* orthorhombic CoP [Pnma, #62], Ni$_{\mathrm{Co}}$ center, 1 out of 16: LAK (remark: doubtful: it includes the strain energy of another functional's geometry) substitution energy E$_{sub}$ 0.13 eV
* rock-salt PbTe(001) slab [Fm-3m, #225], 16.1 Å thick layer: HSE06 hybrid DFT ionization energy 4.77 eV; vs experimental value: PbTe (Fm-3m): ionisation energy = 4.9 eV (photoemission threshold)
* hexagonal Pd$_{6}$AlBBi [P-6, #174], neutral B$_{\mathrm{i}}$ center, 27-site supercell, all Δμ = 0 relative to the elemental phases: SCAN (remark: doubtful: it includes the strain energy of another functional's geometry) E$_{f}$ 0.15 eV
* cubic Cd$_{2}$Sb$_{2}$O$_{7}$ [Fd-3m, #227], neutral v$_{\mathrm{Sb}}$ center, supercell size: 44 atoms: DFT (PBEsol) avg. 1NN radial relaxation around the defect (+ outward, − inward) -0.122 Å, largest displacement magnitude among host-lattice atoms 0.640 Å
* Ti2Nb2CN3 [I4/mmm], B substituting for N (next to 2 Nb and 4 Ti), 1 in 12: DFT-LDA substitution energy E$_{sub}$ 2.52 eV
* monoclinic MoWSSe$_{3}$ [Cm, #8], two-dimensional (2D) nanosheet, 2 layers thick: PBE+D3(BJ) EA 4.08 eV
* monoclinic InTlP$_{2}$ [Cm, #8], Ge$_{\mathrm{P}}$ center (next to 1 In and 3 Tl), biaxially strained by -2% in the (11-20) plane ({110} in cubic notation), 5.56% replaced by germanium: DFT (PBE) (remark: doubtful: the moment doesn't fit the electron count, so bands are partly filled on this k-mesh) total spin moment m$_{s}$ of the cell 0.555 μB, maximum local spin moment 0.058 μB
* 3C-GeC: DFT (PBE) VRH shear modulus G 146.2 GPa, Hill-averaged Young's modulus 344.0 GPa, enthalpy of mixing ΔH$_{mix}$ with respect to pure Fd-3m germanium and Fd-3m carbon 377.8 meV atom⁻¹, isotropic aggregate V$_{P}$ 8.068 km/s, polycrystalline transverse sound velocity 5.059 km/s, θ$_{D}$ from the mean sound velocity 718.5 K
* Si7C4Ge3 [R3m]: DFT-LDA N(E) within ~0.4 eV of E$_{F}$ 0.209 states/eV per atom
* Bi3V3N8 [Pm], neutral V interstitial, 28-atom cell, from the pure elements: AM05 (remark: doubtful: it includes the strain energy of another functional's geometry) E$_{f}$ -1.96 eV
* monoclinic Sn$_{2}$HfS$_{5}$Se [Cm, #8]: PET-OMat-S+D3(BJ) (machine-learned potential) (remark: without LO-TO splitting) maximum zone-center phonon frequency (no LO-TO splitting) 326 cm⁻¹
* B2 CoFe [Pm-3m]: DFT (PBE) net magnetization 2.27 Bohr magnetons per atom; vs experimental value: saturation moment per atom = 2.42 μB (magnetization)
* epsilon-SnCu$_{3}$ [Pmmn, #59]: DFT (PBEsol) volume 13.8 Å³/atom; vs experimental value: volume = 14.05 Å³/atom (diffraction)
* rhombohedral FeScBi$_{2}$O$_{6}$ [R3, #146]: WC net magnetization 0.50 Bohr magnetons per atom
* cubic Cu$_{3}$Ni [Fm-3m, #225]: PW91 N(E) within ~0.4 eV of E$_{F}$ 0.494 states/eV per atom
* rhombohedral graphite (C), two-dimensional (2D) nanosheet, 3 layers thick: HSE06 hybrid DFT E$_{vac}$ − E$_{F}$ 4.32 eV; vs experimental value: C (graphene, P63/mmc): work function = 4.5 eV (monolayer, UPS)
* monoclinic Ge$_{3}$Si$_{3}$N$_{8}$ [C2, #5]: DFT-LDA (remark: doubtful: it includes the strain energy of another functional's geometry) E$_{f}$ -0.89 eV atom⁻¹
* MgZnO2 [R3m], (11-20) surface, 8.1 Å film: r2SCAN meta-GGA EA 3.24 eV
* tetragonal Ni$_{2}$B [I4/mcm, #140]: r2SCAN meta-GGA N(E) within ~0.2 eV of E$_{F}$ 0.585 states/eV per atom
* wurtzite AlN(10-10) slab [P6$_{3}$mc, #186], 10.7 Å thick layer: DFT-LDA ionization energy 5.90 eV; vs experimental value: AlN (P63mc): ionisation energy = 9.5 eV (air-exposed epitaxial film, unchanged after sputter and anneal, synchrotron ARUPS)
* monoclinic W$_{3}$VGe$_{2}$Si$_{6}$ [C2/m, #12]: DFT (PBEsol) N(E) within ~0.4 eV of E$_{F}$ 0.256 states/eV per atom
* α-MoNa$_{2}$O$_{4}$: DFT (PBE) E$_{f}$ -2.07 eV atom⁻¹; vs experimental value: formation enthalpy = -1465 kJ/mol (298 K)
* Ge7C [P-43m]: DFT (PBE) E$_{f}$ 0.30 eV atom⁻¹
* alpha-SnSe, two-dimensional (2D) nanosheet, 4 layers thick: rev-vdW-DF2 EA 3.87 eV; vs experimental value: SnSe (orthorhombic (GeS-type, Pnma)): electron affinity = 4.03 eV ((100) face, photoemission plus optical absorption)
* cubic Ta$_{3}$SiC$_{4}$ [P-43m, #215]: DFT (PBE) N(E) within ~0.4 eV of E$_{F}$ 0.554 states/eV per atom, E$_{mix}$ (ref. SiC and TaC, both F-43m) 251.7 meV atom⁻¹
* wurtzite BN(10-10) slab, 6.6 Å thick layer: MS2 EA 1.11 eV; vs experimental value: BN (cubic, F-43m): electron affinity = -0.3 eV
* MoSSe, two-dimensional (2D) nanosheet: DFT (PBE) (remark: doubtful) ionization energy 5.27 eV
* rhombohedral Cd$_{2}$Mg$_{3}$O$_{5}$ [R-3m, #166]: DFT (PBE) volume 11.2 Å³/atom
* trigonal SiGe$_{3}$O$_{8}$ [P3m1, #156]: revPBE+D3(BJ) E$_{f}$ -1.61 eV atom⁻¹
* hexagonal TaP(11-20) slab [P-6m2, #187], 8.2 Å thick layer: DFT (PBEsol) E$_{vac}$ − E$_{F}$ 4.25 eV
* cubic Co$_{2}$MgS$_{4}$ [Fd-3m, #227], As$_{\mathrm{S}}$ center, 1 out of 16: DFT-LDA (remark: doubtful: it includes the strain energy of another functional's geometry) substitution energy E$_{sub}$ 1.77 eV
* MoTe2 [P21/m]: PET-OMAD-S (machine-learned potential) (remark: doubtful: it includes the strain energy of another functional's geometry) E$_{f}$ -0.23 eV atom⁻¹; vs experimental value: formation enthalpy = -84 kJ/mol (powder, 298.15 K, quoted from O'Hare and Hope)